## Rb2Bi2S3F2 (C2/m)
DD-r²SCANH with spin-orbit coupling results
calculated band gap: 1.64 eV

## Ga<sub>3</sub>Si<sub>5</sub>P<sub>2</sub> (#160)
PBEsol, quasi-harmonic to first order results
mean linear thermal expansion from 300 to 1000 K by PBEsol: 3.1 10⁻⁶/K
mean linear thermal expansion at 300 K by PBEsol: 2.2 10⁻⁶/K
mean Grüneisen parameter at 300 K by PBEsol: 0.31
thermal pressure coefficient at 300 K by PBEsol: 0.53 MPa/K

## InLaGeO (#129)
HSE06 results
calculated band gap: 0.00 eV

## Na<sub>3</sub>NbSbO<sub>14</sub>P<sub>3</sub> (#9)
HSE06 results
calculated least direct gap: 3.91 eV
calculated band gap with spin-orbit coupling: 3.90 eV

## InTlS<sub>2</sub> (#140)
HSE06+D3 results
calculated band gap: 1.29 eV
experimental value: InTlS2 (C2/c): band gap = 2.2 eV (indirect)

## CsGaI4 (I-4)
r2SCAN results
electronic permittivity by r2SCAN: 3.72

## AlTcCr<sub>2</sub>Si<sub>5</sub> (#107)
r2SCAN results
volume: 12.2 Å³ per atom

## SnF<sub>4</sub> (#139)
r²SCAN+rVV10 results
net magnetic moment: 0.00 μB per atom

## PtHf<sub>2</sub> (#139)
r2SCAN results
net magnetic moment: 0.00 μB per atom

## ordered ZrNI<sub>0.5</sub>Cl<sub>0.5</sub> (#59)
r²SCAN+rVV10 results
density-of-states mass of the electrons: 1.38 mₑ
electron mass in the lightest direction: 0.33 mₑ
electrons' distance to the next band at their edge: 0.00 eV
density-of-states mass of the holes: 1.71 mₑ
hole mass in the lightest direction: 0.18 mₑ
holes' distance to the next band at their edge: 0.24 eV

## In<sub>9</sub>Ho (#65)
r2SCAN results
volume: 25.4 Å³ per atom

## ScNdO<sub>3</sub> (#62)
HSE06 results
remark: 4f levels left out
calculated band gap: 6.15 eV
experimental value: ScNdO3 (Pnma): band gap = 5.52 eV (film, ellipsometry)

## TiN
r2SCAN results
highest vibration at Γ, without the longitudinal shift: 523 cm⁻¹
lowest optical vibration: 523 cm⁻¹
root-mean-square frequency of the vibrations: 370 cm⁻¹

## Li<sub>3</sub>Ge (#225)
r2SCAN results
least plasma energy over polarisations: 5.97 eV
share of sunlight that a flat surface absorbs: 30 %
plasmonic quality −ε1/ε2 at 633 nm: 4.21
reflectance at 633 nm: 83 %
transmittance of daylight through a film 10 nm thick: 90 %
contrast of the reflectance between polarisations at 633 nm: 0 points

## Cu<sub>2</sub>BaNaAs<sub>2</sub> (#164)
r²SCAN+rVV10 results
net magnetic moment: 0.00 μB per atom

## WTiSb<sub>2</sub>O<sub>8</sub> (#1)
an optimally tuned hybrid (PBE-based) results
tuned share of exact exchange at short range: 20.8 %
spread of the Wannier function that it's tuned on: 1.09 Å²

## BeLi<sub>2</sub>O<sub>2</sub> (#60)
r2SCAN results
bulk modulus: 110 GPa

## TcP (#62)
PBEsol with the coupling to phonons results
Sommerfeld coefficient γ: 5.27 mJ/(mol K²)

## Li2PbSn2 (Cmmm), compare: mixture
LDA against the same mixture results
energy in LDA above the mixture of its competing phases: 39 meV per atom

## ordered Cs<sub>0.5</sub>Li<sub>0.5</sub>Pb (#166)
r2SCAN results
net magnetic moment: 0.00 μB per atom

## ScCuOS (#129)
PBEsol, of the electrons alone, at long wavelengths results
refractive index: 2.979
birefringence: 0.187

## InAg<sub>2</sub> (#63)
r2SCAN results
formation energy: -0.05 eV per atom

## K2TeSe2 (Immm)
r2SCAN results
volume: 31.3 Å³ per atom

## Cs<sub>3</sub>AsO<sub>4</sub> (#121)
r2SCAN results
electronic permittivity: 2.72
lowest optical vibration at Γ: -38 cm⁻¹
highest vibration at Γ, with the longitudinal shift: 807 cm⁻¹

## Pd<sub>3</sub>Si (#167), wavelength: 633, thickness: 10
PBEsol results
least plasma energy over polarisations: 2.05 eV
reflectance at 633 nm: 62 %
plasmonic quality −ε1/ε2 at 633 nm: 0.23
lightness L*: 81
redness a*: 1
yellowness b*: 3

## Heusler Ni<sub>2</sub>LiGe (#225)
r2SCAN results
phonon-limited resistivity at 300 K along the best direction in r2SCAN: 9.66 μΩ cm

## TaNa<sub>3</sub>O<sub>4</sub> (#12)
HSE06 results
calculated band gap: 5.48 eV

## BiCs<sub>3</sub>Se<sub>4</sub> (#161), temperature: 300
Boltzmann equation in PET-MAD, on a structure that the potential relaxed and DFT didn't results
share of the lattice thermal conductivity that is tunnelling between modes at 300 K by the Boltzmann equation in a learned potential: 42 %
share of the heat-carrying phonons' scattering that is by four-phonon collisions at 300 K by the Boltzmann equation in a learned potential: 13 %
free path beyond which half of the heat is carried at 300 K by the Boltzmann equation in a learned potential: 2.8 nm

## PbLa<sub>3</sub>BiO<sub>8</sub>S<sub>3</sub> (#9)
r2SCAN results
density: 6.00 g/cm³
cohesive energy: 5.44 eV/atom

## UBaLiN<sub>3</sub> (#63)
r²SCAN+rVV10 results
density: 7.89 g/cm³
energy above competing phases: -96 meV/atom
cohesive energy: 5.39 eV/atom

## TiPd3Cd2H (P4/mmm)
PBEsol results
net magnetic moment: 0.00 μB per atom

## InK<sub>3</sub>SbAs (#26)
r²SCAN with spin-orbit coupling results
Rashba coefficient of the conduction edge in r2SCAN: 0.20 eV Å
share of the conduction edge's spins on one axis in r2SCAN: 96 %
overall share of the conduction edge's spins on one axis in r2SCAN: 96 %
valley splitting of the valence edge in r2SCAN: 0.000 meV